{"formula": "Mg4Co2Zn3Cd3", "sg": "R-3m", "case": "1 + 1 superlattice", "xc": "MACE-MPA-0 (machine-learned potential)", "volume [Å3/atom]": 18}
{"formula": "HfBiTe", "case": "2D sheet, two layers, parallel, Te over Hf", "xc": "rev-vdW-DF2", "remark": "doubtful", "work function Φ [eV]": 4.8}
{"formula": "Ta2Pd", "sg": "I4/mcm", "xc": "SevenNet-l3i5 (machine-learned potential)", "enthalpy of formation [eV/atom]": -0.1}
{"formula": "ordered Ba0.5Sr0.5Cu3Si", "sg": "P-4m2", "case": "1 + 1 superlattice", "xc": "r2SCAN+SOC", "electronic DOS in a window of about ±0.4 eV centered on the Fermi energy [states/eV per atom]": 0.402}
{"formula": "ordered Mo0.5W0.5Pt2Co", "sg": "C2/m", "case": "2 + 2 superlattice", "xc": "SevenNet-l3i5 (machine-learned potential)", "volume [Å3/atom]": 14}
{"formula": "MgSnSi2O6", "case": "2D sheet", "xc": "rev-vdW-DF2", "enthalpy of formation [eV/atom]": -2.5}
{"formula": "TaNbPt", "sg": "Fmmm", "xc": "TASK", "electronic DOS in a window of about ±0.4 eV centered on the Fermi energy [states/eV per atom]": 0.709}
{"formula": "NbMnNi2", "sg": "I4/mmm", "xc": "PET-OMat-S (machine-learned potential)", "volume [Å3/atom]": 13}
{"formula": "Ba4Pt2CuAu", "sg": "R3m", "case": "2 + 2 superlattice", "xc": "rVV10", "theoretical E_gap [eV]": 0.0}
{"formula": "MgAlGaSe4", "sg": "P222", "case": "3 + 3 superlattice", "xc": "r2SCAN", "average electron effective mass [m_e]": 0.23}
{"formula": "Ag2Cd2InGa", "sg": "Pm", "xc": "r2SCAN", "electronic DOS in a window of about ±0.4 eV centered on the Fermi energy [states/eV per atom]": 0.298}
{"formula": "NbIrSi", "sg": "F-43m", "xc": "PBEsol", "G_Hill [GPa]": 88.29, "Young's modulus (Voigt–Reuss–Hill average) [GPa]": 233.7, "elastic constant C11 [GPa]": 309.5, "elastic constant C12 [GPa]": 176.2, "elastic constant C44 [GPa]": 106.6, "maximum zone-centre vibrational frequency of the computational cell [cm-1]": 288.0}
{"formula": "Ni3GaTe2", "case": "sheet, two layers, parallel, Te over Te", "xc": "r2SCAN+D3(BJ)", "electronic DOS in a window of about ±0.2 eV centered on the Fermi energy [states/eV per atom]": 0.586, "adhesion energy between the two layers [J/m^2]": 0.359}
{"formula": "Ni2AgPb", "sg": "I4/mmm", "xc": "MACE-MPA-0 (machine-learned potential)", "volume [Å3/atom]": 16}
{"formula": "delafossite CuAlO2", "sg": "R-3m", "xc": "DSH", "median optical excitation energy [eV]": 8.402}
{"formula": "ordered InBr0.5Cl0.5", "sg": "Pmmn", "case": "2 + 2 superlattice", "xc": "evGW0@r2SCAN", "theoretical E_gap [eV]": 1.9}
{"formula": "MAX-phase Ti2GaC", "xc": "MS2", "electronic DOS in a window of about ±0.4 eV centered on the Fermi energy [states/eV per atom]": 0.364}
{"formula": "molybdenum phosphide", "sg": "P63/mmc", "xc": "PBEsol", "volume [Å3/atom]": 14, "experimental value": "MoP (P-6m2): volume = 14.35 Å³/atom (diffraction)"}
{"formula": "CdO", "sg": "Fm-3m", "xc": "LDA", "electronic DOS in a window of about ±0.4 eV centered on the Fermi energy [states/eV per atom]": 0.304}
{"formula": "TaFe2Ni2Zn", "sg": "P-4m2", "case": "2 + 2 superlattice", "xc": "LDA", "remark": "doubtful", "G_Hill [GPa]": 98.63, "Young's modulus (Voigt–Reuss–Hill average) [GPa]": 261.7, "MAE (positive for easy axis) [meV per atom]": 0.015, "magnetocrystalline anisotropy energy density (positive for an easy axis) [MJ/m³]": 0.212, "atomic orbital magnetic moment (most magnetic element) [μ_B]": 0.029, "Poisson's ratio νH in the Hill approximation": 0.327}
{"formula": "InSb2Te4", "case": "sheet", "xc": "r2SCAN+D3(BJ)", "enthalpy of formation [eV/atom]": -0.1}
{"formula": "Sn2CdGeSeSTe2", "sg": "Pm", "case": "1 + 1 superlattice", "xc": "r2SCAN+rVV10", "enthalpy of formation [eV/atom]": -0.3}
{"formula": "ordered AgAl0.5Ga0.5O2", "sg": "R-3m", "case": "1 + 1 superlattice", "xc": "PBEsol", "remark": "doubtful", "harmonic average of the effective mass of holes over crystal directions [m_e]": 0.714}
{"formula": "ZnCoPd6", "sg": "P-6m2", "case": "1 + 1 superlattice", "xc": "SevenNet-l3i5 (machine-learned potential)", "volume [Å3/atom]": 15}